First-principles data

Compound  Symmetry  Theory  Remark  Result  experimental value
metaboric acid  P2_1/c  r2SCAN+rVV10  -  volume 8.4 Å³ per atom  volume 8.87 Å³/atom (diffraction)
CaMgF4  C2/c  r2SCAN  -  elastic constant (C44) 43.6 GPa; elastic constant (C55) 50.9 GPa; elastic constant (C66) 36.0 GPa; elastic constant (C15) -1.4 GPa; elastic constant (C25) -1.8 GPa; elastic constant (C35) -6.1 GPa  -
SrPdCu2Si  Imm2  r2SCAN  -  absorption of a small sphere in water (400 to 700 nm) 25 μm²/μm³; absorption of a small sphere in water (700 to 1350 nm) 6.6 μm²/μm³  -
EuB5O7F3  Cmc21  HSE06  -  theoretical least direct gap 4.00 eV  -
Ir2Al8Ge  C2/m  r2SCAN  -  mean Bader basin volume (Ir) 39.3 Å³; mean Bader basin volume (Al) 8.1 Å³; mean Bader basin volume (Ge) 25.2 Å³  -
MgRh3Al2  P4/mmm  r2SCAN  -  width of hyperbolic range 0.00 eV; mean interband ε2 from 800 to 2500 nm 22  -
Na2NdSmS4  P2/m  HSE06  4f levels left out  theoretical band gap 3.08 eV  -
SrMg3Ni  Pm-3m  r2SCAN  -  nearest neighbours (Mg–Ni) 2.49 Å; nearest neighbours (Sr–Mg) 3.52 Å  -
Na2NiSeS  Cmc2_1  r2SCAN  -  hole mass (along a) 1.9 m_e; hole mass (along b) 3.6 m_e; hole mass (along c) 4.2 m_e  -
Yb(CH3ON)2(HCO2)3  C2  r2SCAN  -  mean electron effective mass 50.00 electron masses  -
Ca4BiS2  Cmcm  r2SCAN+rVV10  -  net magnetic moment 0.00 μB per atom  -
ZrIrPdZn  I-4m2  r2SCAN  -  mean Bader basin volume (Zr) 12.2 Å³; mean Bader basin volume (Ir) 21.4 Å³; mean Bader basin volume (Pd) 17.5 Å³; mean Bader basin volume (Zn) 12.2 Å³  -
Tl2Ag2PuSe4  C2/m  r2SCAN+rVV10 shifted to the HSE06 gap  -  refractive index at long wavelengths 3.29; electronic permittivity 10.9; refractive index at 589 nm 2.91; birefringence at long wavelengths 0.346; birefringence at 589 nm 0.198; onset of direct absorption at 1 per μm 1.06 eV  -
Chevrel-phase YMo6S8  R-3  r2SCAN  -  bulk modulus 95 GPa  -
ZnNi9O10  P-1  r2SCAN+U  -  electron density of states mass 0.25 m_e; effective density of conduction states at 300 K 3.2e+18 per cm³; distance to the next conduction band of its spin 0.50 eV; distance to the conduction bottom of the other spin 0.05 eV; hole mass 2.0 m_e; hole density of states mass 3.2 m_e  -
LaMnIrGe2  I-4m2  r2SCAN  -  states at the Fermi level 0.40 per eV per atom  -
Mn2Pd3In  Cmmm  r2SCAN  -  electrons per atom (filled shells, In 5p) 2.4; band centre from the Fermi level (filled shells, In 5p) -3.77 eV  -
Y5Sc4Mg  P2/m  r2SCAN  -  shear modulus 27.3 GPa; Young's modulus 68.3 GPa; Poisson ratio 0.25; density 3.71 g/cm³; hydrostatic bulk modulus 45.6 GPa; universal anisotropy index 0.56  -
Hf2Co3  Cmce  r2SCAN  -  states at Fermi level with spin-orbit coupling 0.75 per eV per atom; cohesive energy with spin-orbit coupling 5.41 eV/atom  -
Sr3Ca12Al  P4/mmm  r2SCAN  -  elastic constant (C11) 24.3 GPa; elastic constant (C12) 12.5 GPa; elastic constant (C13) 15.1 GPa; elastic constant (C33) 23.5 GPa; elastic constant (C44) 16.9 GPa; elastic constant (C66) 16.1 GPa  -
Rb2TaPd3S6  Fmmm  r2SCAN  -  plasma frequency 1.65 eV; rms Fermi velocity 2.33 ×10⁵ m/s; resistivity times mean free path 47.4 ×10⁻¹⁶ Ω m²; lowest plasma frequency 0.61 eV; highest plasma frequency 2.22 eV; resistivity times mean free path along best axis 27.5 ×10⁻¹⁶ Ω m²  -
Ba3BiFe2O8  P-3m1  r2SCAN+U  -  electron density of states mass 1.1 m_e; effective density of conduction states at 300 K 2.9e+19 per cm³; distance to the next conduction band of its spin 2.03 eV; hole mass 26 m_e; hole density of states mass 22 m_e; effective density of valence states at 300 K 2.6e+21 per cm³  -
TlPHSe3  C2/m  r2SCAN + spin-orbit coupling  -  valence spin splitting 0.00 meV; valence spin splitting coefficient α 0.00 eV Å; conduction spin splitting 0.00 meV; conduction spin splitting coefficient α 0.00 eV Å  -
VIr3  Pmmn  r2SCAN  -  mean Bader charge (V) 1.37 e; mean Bader charge (Ir) -0.46 e  -